As measured, CdS (P63mc) has a band gap of 2.4 eV (295 K). Within HSE06@PBE, greenockite (cadmium sulfide) is found to have a calculated Eg^dir of 2.113 eV. Experiment gives unstrained ZrO2 (monoclinic, P21/c) a smallest direct gap of 5.3 eV (electron energy loss spectroscopy). Within hybrid DFT (HSE06), ZrO2 (space group Pca21) (+1% biaxial strain in the (100) plane) is found to have a calculated Eg^dir of 5.660 eV. YSc2Al2N5 (space group R3m) was studied in DFT (r2SCAN), where its calculated Eg^dir equals 1.750 eV. When unstrained Cs2SnBr3I3 (cubic, Fm-3m) is measured, the band gap is 1.43 eV. Cs₂SnBr₃I₃ (space group R3m) (biaxial ε∥ = -1%, (112̄0) plane) was studied in HSE06@PBE, where its calculated Eg^dir equals 1.374 eV. Within PBE0@PBE, YGaN₂ (space group R3̄m) is found to have a calculated Eg^dir of 3.717 eV. Li₇TaO₆ (space group R3) (-1.5% axial strain along [0001] at fixed cross-section) was studied in HSE06@PBE, where its calculated Eg^dir equals 6.764 eV. Ba₂InSbO₆ (space group P4/mmm) was studied in hybrid DFT (HSE06) (remark: doubtful: the step to a band edge, which was taken from another method's bands, may not hold here), where its calculated Eg^dir equals 2.477 eV. Within DFT-PBE, Hf₄SSe₇ (space group Cm) (biaxial ε∥ = +1.2%, (100) plane) is found to have a calculated Eg^dir of 0.481 eV.